r2SCAN+D3(BJ) predicts that C26H18Se2 [P-1] (P = 0.5 GPa) has a volume of 10.0 Å³ per atom. When C26H18Se2 (P-1) at ambient pressure is measured, the volume is 11.06 Å³/atom (292 K, diffraction).
vdW-DF gives C15 NbCo2 [Fd-3m] a volume of 13.1 Å³ per atom. When NbCo2 (Fd-3m) is measured, the volume is 12.95 Å³/atom (diffraction).